Calculated properties

I-copper tungsten sulfide (#121) | DFT (r2SCAN) | computed band gap E$_g$: 1.73 eV; vs experiment: optical gap 2.1 eV (roughly, at an unstated temperature, by diffuse reflectance, on a powder)
antiperovskite La$_3$PbC, (211) facet | r2SCAN+rVV10 | work function: 2.59 eV
Ir/Co3/Pt1/Cu2 at +0.4% strain | DFT (PBEsol) | elastic strain energy stored in the magnetic film and capping layer: 2.49 J m⁻²
Ba$_3$IrC (#63) | r2SCAN+rVV10 | ΔE$_f$: -0.15 eV atom⁻¹
KYb$_3$Si$_5$ (#63) | r2SCAN+rVV10 | ΔE$_f$: -0.53 eV atom⁻¹
RbLiS (#129) | r2SCAN+rVV10 | ΔE$_f$: -1.41 eV atom⁻¹
AcAuTl (#216), (111) facet | DFT (r2SCAN) | γ$_{surf}$: 0.75 J m⁻²
GaAs, doped with 10^19.4 cm⁻³ Be, grown at 950 °C with anion share 0.7 | VASP (PBEsol with hybrid band edges) | log10 of the free hole concentration p in cm⁻³: 19.40 | acceptor level E$_A$: 0.0202 eV | log10 dopant solubility [cm^-3]: 20.56 | dopant chemical potential relative to saturation: -0.514 eV
GeSi:Ga (25% Si, N_Ga = 10^20.6 cm⁻³, T$_{growth}$ = 900 °C) | Our DFT code (r2SCAN) | log10 of the free hole concentration p in cm⁻³: 20.60
C14 Laves phase YTc$_2$ | DFT (PBE) | ΔE$_f$: -0.16 eV atom⁻¹
Pt/Ni/Rh(111) at +2% strain | Our DFT code (PBE) | d-band centre (ε$_d$): -2.50 eV | lowest energy of exchange with the subsurface layer: 0.57 eV | signed deviation of OH from the scaling relation: 0.36 eV | η(ORR): 0.419 V | hydrogen overpotential: 0.04 V
Sc$_3$PdO (#221) | DFT (r2SCAN) | ρ: 5.22 g/cc | cohesive energy E$_c$: 5.43 eV atom⁻¹ | Fermi-level density of states: 0.787 per eV per atom
LiZnAlF$_6$ (#149) | DFT (r2SCAN) | net magnetization: 0.00 μB/atom
zirconium(IV) chloride (#29) | r2SCAN+rVV10 | ρ: 2.85 g/cc | ΔE vs. competing phases: -430 meV/atom | cohesive energy E$_c$: 4.41 eV atom⁻¹; vs experiment: ZrCl4 (P2/c): cohesive energy 4.28 eV per atom (heats of formation); ZrCl4 (phase not stated): density 2.8 g/cm³ (monoclinic)
ordered Mg$_{0.8}$Zn$_{0.2}$Cl$_2$ (#166) | r2SCAN+rVV10 | ΔE$_f$: -2.06 eV atom⁻¹
Si: the Si(001) surface with 1 B and 2 Si added, structure ac90ab | DFT (r2SCAN) | E$_{rel}$ (start = 0): -0.67 eV
rutile CrO2 (P42/mnm), neutral O vacancy, O-rich | r2SCAN+U | E$_f$: 2.52 eV
Y3MgNi2Ag (Pmmn) | DFT (r2SCAN) | ΔE$_f$: -0.29 eV atom⁻¹
lanthanum nickel carbide (#38), (100) facet, no spin | DFT (r2SCAN) | work function: 2.47 eV
LiBiZrF$_8$ (#82) | PBE0 | ΔE$_f$: -3.25 eV atom⁻¹
Mg2PtF2 (P-3m1), (0001) surface | DFT (r2SCAN) | work function: 3.77 eV
TiNF (R-3m) | r2SCAN+rVV10 | net magnetization: 0.00 μB/atom
La2Tl (I4/mmm), (101) surface | DFT (PBE) | work function: 2.57 eV
Sc–V$_O$ pair (threefold O site) in HfO$_2$ at Δμ(O) = −3.8 eV | Our DFT code (r2SCAN, Freysoldt) | relaxation energy E$_{rel}$ of the first electron: 1.06 eV | optical trap energy of the first electron: 2.55 eV | E$_{binding}$: 0.863 eV
Ca$_2$Pt (#189) | DFT (r2SCAN) | ΔE$_f$: -0.80 eV atom⁻¹
marcasite-type iron diselenide, (101) facet, no spin | r2SCAN+rVV10 | γ$_{surf}$: 1.04 J m⁻²
YPt$_5$Al$_2$ (#139) | DFT (r2SCAN) | atomic volume: 15.8 Å³ per atom
10^17.9 cm⁻³ Ge-doped BP from growth at 700 °C and anion share 0.9 | VASP (PBEsol) (remark: in holes, at the solubility limit) | log10 of the doping limit per cubic centimeter: 13.21
Cu: the Cu(111) surface with 1 O and 1 Si added, structure f64cc2 | Our DFT code (PBEsol) | E$_{rel}$ (start = 0): 0.04 eV
ScOsSi (#189), (11$\bar{2}$1) facet | RPBE | DFT-RPBE N$_2$ dissociation barrier starting from the gas-phase molecule: 0.44 eV | RPBE activation energy for N$_2$* dissociation: 0.85 eV | RPBE transition-state energy for N$_2$ dissociation: 0.44 eV | adsorption energy of intact N$_2$ (RPBE): -0.42 eV
Li$_5$TiN$_3$ (#12) | DFT (r2SCAN) | ΔE$_f$: -0.96 eV atom⁻¹
calcium gallate (#11) | DFT (r2SCAN) | ρ: 4.92 g/cc | cohesive energy E$_c$: 5.17 eV atom⁻¹